Computed values

formula, space group, functional, remark, formation energy [eV/atom], lab value
TiScP₂, R3̄m, MACE-MPA-0 (machine-learned potential), -, -1.32, -
ScY₄Sb₅, I4/m, PBEsol, -, -1.14, -
UCo2Ni2In, Imm2, BEEF-vdW, doubtful: it includes the strain energy of another functional's geometry, -0.12, -
TlLiKAs, R3m, LDA, -, -0.43, -
GeTa₂Se₄, C2/m, BEEF-vdW, doubtful: it includes the strain energy of another functional's geometry, -0.53, -
Sn₃Pb₃Se₄Te₂, C2/m, SOGGA, -, -0.41, -
PdSe2, Pa-3, r²SCAN+D3(BJ), -, -0.30, -
Sn₂S₂SeTe, P2₁/m, optB88-vdW, doubtful: it includes the strain energy of another functional's geometry, -0.34, -
PbCdS2, P4/mmm, HSE06, doubtful: it includes the strain energy of another functional's geometry, -0.50, -
CrTa₄C₄, I4/m, PBEsol, -, -0.56, -
CoSi₂, I4/mcm, RPA@r²SCAN, -, -0.19, "CoSi2 (Fm-3m): formation enthalpy = -98.7 kJ/mol (powder, 298 K, Knudsen effusion mass spectrometry)"
K₅CsAs₂, P3m1, r2SCAN, -, -0.45, -
filled skutterudite Ru₄CaSb₁₂, -, WC, doubtful: it includes the strain energy of another functional's geometry, -0.28, -
SnSiGe2, Amm2, PBEsol, -, 0.06, -
Fe₂VCSn, P4/mmm, r2SCAN, not the ground state, -0.03, -
GeBi3O7, C2221, PBEsol, -, -1.34, -
Sn₂Al₆Mn, P6̄2m, HSE06, doubtful: it includes the strain energy of another functional's geometry, 0.16, -
Y4TiP5, I4/m, OFR2, -, -1.59, -
C₈H₆N₂O₂Te₄, P1̄, r²SCAN+D4, -, 0.00, -
GaAlHf₆N, P3m1, PBEsol, -, -0.62, -
SnIn₃Ag₂Zr₂, Fmmm, vdW-DF-cx, doubtful: it includes the strain energy of another functional's geometry, -0.31, -
Ni₇Ge, Fm3̄m, vdW-DF-C09, doubtful: it includes the strain energy of another functional's geometry, -0.13, -
CuPd₄CoW₂, P4/mmm, SevenNet-0 (machine-learned potential), -, 0.03, -
SnHf2S5Te, P3m1, rev-vdW-DF2, -, -0.95, -
Al₃MoTi₂, Cmmm, PET-OMat-S (machine-learned potential), -, -0.35, -
chalcopyrite CdGeAs2, I-42d, PET-MAD-S 1.6 (machine-learned potential), -, -0.15, formation enthalpy = -64.8 kJ/mol
PdMn₂Cr, Fm3̄m, vdW-DF-C09, doubtful: it includes the strain energy of another functional's geometry, 0.15, -
MgLa2CoAg, P4/mmm, HSE06, doubtful: it includes the strain energy of another functional's geometry, -0.03, -
TaPd2Cu, Fmmm, r2SCAN, -, -0.32, -
RuSi₂, Immm, MACE-MPA-0 (machine-learned potential), doubtful: it relaxed to a cell whose proportions differ from the given one's by over 8%, -0.37, "RuSi2 (phase not stated): formation enthalpy = -16 kcal/mol, or -0.231 eV/atom (298 K)"
Ga₃PAs₂, I4̄m2, PBEsol, -, -0.34, -
HfVSi, P-62m, PET-OMat-S (machine-learned potential), -, -0.65, -